With r²SCAN, we obtain for NdAg₆Zn₆ [Immm] a formation enthalpy of -0.18 eV/atom.
Calculations on the (100) surface of Mn3InC [Pm-3m] with RPBE yield a ΔE_C (RPBE) of 1.29 eV.
Calculations on the (311) facet of ordered Ga₀.₇₅Al₀.₂₅P [P-43m] with r²SCAN+rVV10 yield a γ_surf of 1.33 J/m2.
Calculations on Nb5Ge3B [P63/mcm] with r²SCAN yield a formation enthalpy of -0.64 eV/atom.
Calculations on LaCoSn2 [P4/nmm] with r²SCAN+rVV10 yield a density of 7.63 g cm⁻³, an energy above the convex hull of competing phases of 126 meV/atom, a cohesive energy per atom of 4.49 eV/atom and a total density of states (TDOS) at EF of 0.25 per eV per atom.
With HSE06, we obtain for CuGa₅O₈ [F-43m] a calculated energy band gap of 0.43 eV.
With r²SCAN, we obtain for a neutral missing Co atom (VCo) in Fe₃CoAl₄ [P4/mmm] (Co-rich) an E_f of 1.49 eV.
With r²SCAN, we obtain for RbPt₂S₃ [R-3m] a calculated energy band gap of 1.45 eV.
Calculations on the (112) facet of AgMg₂AlS₄ [I-42m] with r²SCAN yield a γ_surf of 0.76 J/m2.
With BEEF-vdW, we obtain for cubic Laves phase GdNi₂ (remark: the magnetic order is undecided) a net magnetization of 0.00 μB per atom. As measured, GdNi2 (Fd-3m) has a saturation moment per atom of 2.37 μB (cubic, low temperature, magnetization).
Calculations on alpha-lithium aluminium oxide with HSE06+D3 yield a formation enthalpy of -2.96 eV/atom. In the lab, LiAlO2 (P41212) shows a formation enthalpy of -1188 kJ/mol (298.15 K, isoperibol solution calorimetry).
With an optimally tuned hybrid with spin-orbit coupling, we obtain for Rb₂HgSnSe₄ [I-42m] a calculated energy band gap of 2.82 eV.
With HSE06, we obtain for ScVO4 [P2/c] a net magnetization of 0.00 μB per atom.
Calculations on Ta3V6C6F [P-31m] (no spin) with r²SCAN yield a calculated energy band gap of 0.00 eV.
With r²SCAN+rVV10, we obtain for Sr₄Sn₂Se₉ [Pbam] a density of 5.18 g cm⁻³, an energy above the convex hull of competing phases of 4 meV/atom and a cohesive energy per atom of 4.07 eV/atom. In the lab, Sr4Sn2Se9 (Pbam) shows a density of 5.2 g/cm³ (orthorhombic, 200 K, calculated from X-ray cell).
Calculations on Fe3Ir5 [Cmmm] with r²SCAN yield a formation enthalpy of -0.12 eV/atom.
Calculations on the (010) surface of AgSn2Se3 [Immm] with r²SCAN+rVV10 yield a γ_surf of 0.44 J/m2.
With r²SCAN, we obtain for trithorium tetranitride [R-3m] a density of 10.50 g cm⁻³, an energy above the convex hull of competing phases of -234 meV/atom and a cohesive energy per atom of 7.12 eV/atom. Experiment gives it a density of 10.55 g/cm³ (hexagonal, X-ray).
With r²SCAN, we obtain for the (114) facet of Pd₇In [I4/mmm] a r²SCAN ΔE_ads(O) of 1.12 eV.
Calculations on silver metagermanate [P2₁2₁2₁] with r²SCAN (on a learned potential's structures, which DFT didn't relax again where its forces were small, with any size correction from that potential's own relaxations) (remark: here with no correction for the supercell's size) yield a diffusion barrier of interstitial copper along the most favourable path of 0.686 eV.
Calculations on Ba5Ga5Pb [P-6m2] with r²SCAN yield a K0 of 31 GPa.
With r²SCAN, we obtain for zirconium tin carbide MAX phase a density of 7.19 g cm⁻³, an energy above the convex hull of competing phases of -17 meV/atom, a cohesive energy per atom of 6.44 eV/atom and a total density of states (TDOS) at EF of 0.39 per eV per atom. In the lab, it shows a density of 7.2 g/cm³ (theoretical density from lattice parameters).
Calculations on TaPd₆Cu₅ [Pmmm] with r²SCAN yield a K0 of 185 GPa.
With r²SCAN, we obtain for the (100) facet of CdBiSb [P1] a r²SCAN ΔE_ads(H) of 0.40 eV, a r²SCAN ΔE_ads(S) of -0.63 eV and a r2SCAN adsorption energy of H relative to that of S of 1.03 eV.
With r²SCAN, we obtain for LaAuZnP₂ [Cm] a V/N of 20.7 Å³ per atom.
Calculations on the (110) facet of HfPd [Cmcm] with r²SCAN yield a γ_surf of 1.90 J/m2.
Calculations on Ga₅As₃Te₃ [Cm] with the study of doping limits (r²SCAN, against HSE06's band edges) yield a p-type doping limit above the VBM of 0.45 eV, an EC − EF at the n-type doping limit of -0.13 eV and a higher of the two doping limits, each measured into the gap from its band edge of 0.45 eV.
Calculations on the (010) surface of TaWB [Cm] with r²SCAN (remark: on (010), O next to Ta, H to W) yield a DFT-r2SCAN energy of side-by-side H₂O dissociation products of -2.58 eV.
With r²SCAN, we obtain for WMnP₂ [P2₁/m] a K0 of 116 GPa.
With PBEsol, we obtain for the (110) facet of ordered Hf₀.₅Zr₀.₅C [P4/mmm] a γ_surf of 1.88 J/m2.
Calculations on KPb₃Te₄ [Cmmm] with r²SCAN+rVV10 yield a formation enthalpy of -0.55 eV/atom.
Calculations on Pd8Sn2As [P4/mmm] with r²SCAN yield a shear modulus of elasticity of 50 GPa and a modulus of elasticity in tension of 135 GPa.